| formula | symmetry | case | functional | remark | result | measured |
|---|---|---|---|---|---|---|
| CuNi | No. 221 | - | mBEEF | - | mean density of states in a window of roughly ±0.2 eV centred on EF 0.856 states/eV per atom; average vF 3.525 10⁵ m/s; degree of spin polarisation around EF -59.59 %; largest atomic spin magnetic moment 0.450 μB | - |
| Cs2MoOCl5 | I4mm | - | HSE06 | - | cell volume per atom 31.8 A^3/atom | - |
| iron dioxide | No. 102 | +1.6% uniaxial strain along [100], other dimensions held | PBE0 | - | magnetic moment per atom 0.00 Bohr magnetons per atom | - |
| Cu4InSn | F-43m | - | HSE06 | doubtful: it includes the strain energy of another functional's geometry | heat of formation -0.02 eV per atom | - |
| Cl8InK2Tl | No. 82 | - | GGA-PBEsol | - | heat of formation -1.33 eV per atom | - |
| N5Nb4 | No. 87 | +1.6% biaxial strain in the (001) plane, other dimensions held | r²SCAN | without LO-TO splitting | ω_max(Γ) 615 1/cm | - |
| CdGaInTe4 | No. 82 | - | M05-2X | - | calculated Eg 4.08 eV | - |
| Bi2O6Sr | No. 162 | +1.5% biaxial strain in the (10-10) plane | HSE06 | - | cell parameter along the c axis 5.473 Å; calculated density 6.839 g/cm³; mean nearest-neighbour distance 2.148 Å; minimum distance from Sr to its nearest neighbors 2.588 Å; distance from strontium to the furthest atom in its first coordination sphere 2.624 Å; out-of-plane strain ε⊥ for the (10-10) orientation -1.116 % | unstrained Bi2O6Sr (P-31m): a = 5.541, c = 5.34 Å (diffraction) |